{"formula": "rutile iridium oxide", "expt.": "volume 10.68 Å³/atom (diffraction)", "xc": "SevenNet-0 (machine-learned potential)", "atomic volume [Å³/atom]": 11.0}
{"formula": "antifluorite lithium telluride", "xc": "GW (G0W0@PBE)", "calculated bandgap [eV]": 3.62}
{"formula": "face-centered cubic platinum", "case": "[110] axis strained by -2.4%, remaining dimensions unchanged", "expt.": "unstrained Pt (fcc, Fm-3m): resistivity 9.81 μΩ cm (273 K)", "xc": "DFT-PBEsol", "ρ(300 K) [μΩ·cm]": 7.1}
{"formula": "B2 nickel monoaluminide", "sg": "Pm-3m, no. 221", "case": "pressure: 2.5 GPa", "expt.": "NiAl (Pm-3m) at ambient pressure: bulk modulus 166 GPa", "xc": "DFT-PBEsol", "K_0 [GPa]": 185}
{"formula": "Li3Au", "sg": "Fm-3m, no. 225", "case": "ε_[001] = +3%, uniaxial", "xc": "DFT-PBEsol", "density of states within about 0.2 eV of the Fermi energy [states/eV per atom]": 0.326, "average band velocity magnitude at E_F [10⁵ m/s]": 7.355, "unscreened plasma energy averaged over polarisation directions [eV]": 5.978, "ħω_p,ab [eV]": 5.951, "Drude plasma energy ħω_p along the c axis [eV]": 6.032, "E_strained − E_unstrained [meV atom⁻¹]": 0.321}
{"formula": "Cu2Ge", "sg": "P4/nmm, no. 129", "xc": "DFT-PBEsol", "formation energy from the elements [eV per atom]": 0.02}
{"formula": "gold(I) sulfide", "sg": "Pn-3m, no. 224", "xc": "DFT (r2SCAN)", "remark": "doubtful", "electron effective mass m* [mₑ]": 0.26}
{"formula": "sphalerite-type cadmium selenide", "case": "ε_[001] = -2.4%, uniaxial", "expt.": "unstrained CdSe (sphalerite, F-43m): band gap 1.7 eV (300 K, direct)", "xc": "GW (G0W0@PBE)", "calculated bandgap [eV]": 1.20}